Compound, Symmetry, System, Theory, Remark, Result, observed
ordered Sc0.5Ga0.5N, R-3m, -, LDA, -, calculated widest gap near the Fermi level 1.300 eV; calculated gap between filled and empty levels 1.300 eV, -
ZrPt2Se6, P-3m1, -, r2SCAN+D3(BJ), -, density of states within about 0.4 eV of the Fermi level 0.127 states/eV per atom, -
TiO2(B), C2/m, "(100) surface, 17.3 Å film", revPBE, -, electron affinity 4.44 eV, "TiO2 (rutile, P42/mnm): electron affinity 3.9 eV (approximate)"
Na2Zn2S3, P21/c, "(010) facet, 7.1 Å film", HSE06@PBE, -, calculated band gap 3.49 eV, "bulk Na2Zn2S3 (C2/c): band gap 3.6 eV (powder, diffuse reflectance)"
RuNiSi4, P4/mmm, "(101) facet, 12.7 Å film", r2SCAN+rVV10, "doubtful: the cells may differ in a second way, such as a distortion that only some of them made, so their differences needn't come from the stated change", surface energy 1.29 J/m², -
Ca4Sb2Se, P-6m2, -, PBEsol, doubtful, static permittivity 15.6, -
ordered YInAl1.5Ga0.5O6, R3, -, HSE06@PBE, -, calculated band gap 4.88 eV, -
ScIn2AlO6, R3, "Ge-for-In substitution (GeIn) (site 1 of 2), 25% Ge", PBEsol, -, net spin moment of the cell 0.906 μB; largest spin moment on one atom 0.161 μB, -
Zr4WC5, R-3m, -, r2SCAN, -, lattice constant a 3.275 Å; lattice constant c 40.17 Å, -
germanium, P43212, "(001) facet, 3.6 Å film, hydrogen-capped", HSE06, "doubtful: the cells may differ in a second way, such as a distortion that only some of them made, so their differences needn't come from the stated change", calculated band gap 3.60 eV, -
Y2SSe2, P-6m2, "(11-20) facet, 4.4 Å film", MACE-MPA-0 (machine-learned potential), -, surface energy 0.48 J/m², -
Ge2N2O, Cmc21, "H-for-O substitution (HO), 25% H", PBE, -, net spin moment of the cell 0.938 μB; largest spin moment on one atom 0.109 μB, -